compound	space group	case	functional	remark	result	lab value
MoPtTaZn	Pmmm, orthorhombic	-	r2SCAN+SOC	-	V/N 15 A^3/atom	-
BiSbSe2Te	P21/m, monoclinic	-	rVV10	-	shear modulus (VRH average) 20.28 GPa; VRH-averaged elastic modulus E 51.01 GPa; isotropic Poisson ratio (VRH) 0.257	-
rhombohedral bismuth selenide	R-3m, rhombohedral	+1.2% uniaxial strain along [11-20]	rVV10	doubtful: the gap is so narrow that the bands may be crossed or inverted	calculated E_gap 0.1 eV	unstrained Bi2Se3 (quintuple-layer structure, R-3m): band gap 0.3 eV (ARPES)
Al6O12Te	R-3, rhombohedral	-	mBEEF	doubtful: it includes the strain energy of another functional's geometry	formation energy per atom -2.8 eV atom⁻¹	-
sulfur dioxide	P212121, orthorhombic	-	r2SCAN+D3(BJ)	doubtful	V/N 17 A^3/atom	SO2 (Aea2): volume 18.45 Å³/atom (143 K, diffraction)
AlCMo2	R-3m, rhombohedral	-	r²SCAN	-	ρ 7.173 g/cc; mean nearest-neighbor separation 2.291 angstrom; unit cell dimension a 2.975 angstrom; lattice constant c 20.92 angstrom; avg. NN distance at the Mo site (3 neighbors) 2.107 angstrom	-
barium metatantalate	Pbam, orthorhombic	-	HSE	-	ρ 7.923 g/cc; mean nearest-neighbor separation 2.011 angstrom; unit cell dimension a 6.075 angstrom; cell length b 10.51 angstrom; lattice constant c 3.908 angstrom; avg. NN distance at the Ta site (6 neighbors) 1.990 angstrom	BaTa2O6 (hexagonal, P6/mmm): density 7.65 g/cm³ (experimental density)
KSb3Zn4	P4/mmm, tetragonal	-	r²SCAN	-	mean density of states in a window of roughly ±0.2 eV centred on EF 0.116 states/eV per atom	-
BeCdGeO2S2	C2, monoclinic	-	GGA-PBEsol	-	formation energy per atom -1.2 eV atom⁻¹	-
S2Se4Sn3	Cm, monoclinic	+1.5% biaxial strain in the (001) plane	HSE06+D3(BJ)	-	calculated E_gap 1.5 eV	-
Ta2Si	P4/nmm	-	WC	-	mean density of states in a window of roughly ±0.2 eV centred on EF 0.495 states/eV per atom	-
VWNbRu	F-43m	-	r²SCAN	-	isotropic Poisson ratio (VRH) 0.301; longitudinal wave speed cL in a polycrystal 5.902 km/s; polycrystalline transverse sound velocity 3.147 km/s; Debye temperature from elastic constants 423.7 K	-
AlCo2La2Si	P4mm, tetragonal	-	GGA-PBEsol	-	bulk modulus K 63 GPa	-
Rb2K2SrCa3Sb4	Fmm2	-	GGA-PBEsol	-	shear modulus (VRH average) 8.67 GPa; VRH-averaged elastic modulus E 22.44 GPa; largest normal-mode wavenumber at the simulation cell's Brillouin-zone center 213.2 cm⁻¹; RbKCa2Sb2–RbKSr2Sb2 mixing energy (P4mm endmembers as reference) 3.933 meV atom⁻¹; isotropic Poisson ratio (VRH) 0.295; longitudinal wave speed cL in a polycrystal 3.021 km/s	-
C2YZr	P4/mmm, tetragonal	on the lattice of YZrN2	GGA-PBEsol	-	phonon resistivity ρph perpendicular to c at T = 300 K 7.228 μΩ cm; ρc (phonon-limited, 300 K) 7.913 μΩ cm; λep 0.347; mean free path le of conduction electrons at 300 K 14.23 nm	-
Cu2GeO4	C2/c, monoclinic	+2.4% uniaxial strain along [100]	HSE	without LO-TO splitting	maximum zone-center phonon frequency (no LO-TO splitting) 798 cm⁻¹	-
Ti4In3	P6/mmm	-	HSE	without LO-TO splitting	maximum zone-center phonon frequency (no LO-TO splitting) 277 cm⁻¹	-
KMgBN2	I-4m2	-	GGA-PBEsol	-	V/N 18 A^3/atom	-
gallium arsenate	I-4, tetragonal	-	GGA-PBEsol	without LO-TO splitting	maximum zone-center phonon frequency (no LO-TO splitting) 875 cm⁻¹	-
Mo5Ta	P2/m, monoclinic	+2% uniaxial strain along [100]	r²SCAN	-	maximum first-shell bond length around tantalum 2.792 angstrom; average Poisson strain -0.614 %	-
Br6Li2Mo	R-3, rhombohedral	-	TM	-	calculated E_gap 0.0 eV	-
Cu2Ga3Sc	P6/mmm, hexagonal	-	r²SCAN	-	V/N 15 A^3/atom	-
Sn4GePb3	Pmm2	-	r2SCAN+SOC	-	mean density of states in a window of roughly ±0.2 eV centred on EF 0.144 states/eV per atom	-
Se4Sr5Te	I4/m, tetragonal	-	r²SCAN	doubtful	electron effective mass m* 0.39 m0	-